First-principles data

- CoCuP4 in P-1: MACE-MPA-0 (machine-learned potential) volume 14.5 Å3/atom
- TaWMo2P4 in Pmm2: PBEsol (remark: doubtful: it includes the strain energy of another functional's geometry) formation energy -0.75 eV atom⁻¹
- CdAg in P-6m2, superlattice with a 1 + 1 repeat: PET-MAD-S 1.6 (machine-learned potential) volume 18.9 Å3/atom; vs measured: CdAg (Pm-3m): volume = 18.46 Å³/atom (diffraction)
- ZrNbN2 in C2/m: AM05 volume 11.1 Å3/atom
- SnS2 (tin disulfide), ultrathin sheet, two stacked monolayers, same orientation, sulfur above deeper-lying sulfur: r2SCAN+D3(BJ) calculated E_gap 1.92 eV
- NaLiTaNbO6 in R3, superlattice with a 1 + 1 repeat: SevenNet-0 (machine-learned potential) Hill-averaged shear modulus GH 49.96 GPa, VRH-averaged elastic modulus E 128.0 GPa, elastic tensor component C11 167.8 GPa, elastic tensor component C12 50.59 GPa, elastic tensor component C13 62.38 GPa, elastic tensor component C33 191.8 GPa
- InS (indium monosulfide), ultrathin sheet: r2SCAN IP 6.70 eV
- TaV in Cmme, superlattice with a 2 + 2 repeat: PET-MAD-S 1.6 (machine-learned potential) volume 15.9 Å3/atom
- MoTe2 (molybdenum ditelluride), ultrathin sheet, 180°-twisted bilayer with Te in the hollow position: HSE06@PBE (remark: doubtful: the step to a band edge, which was taken from another method's bands, may not hold here) IP 4.97 eV
- SbBiSeTe2, sheet, two layers, parallel, Te over Te: HSE06 calculated E_gap 0.89 eV
- GeSSe, ultrathin sheet: r2SCAN+D3(BJ) (remark: doubtful) electron affinity (EA) 5.91 eV
- Pd2Fe2CoPtNi2 in Pmmm, superlattice with a 2 + 2 repeat: EAM (force field) volume 12.6 Å3/atom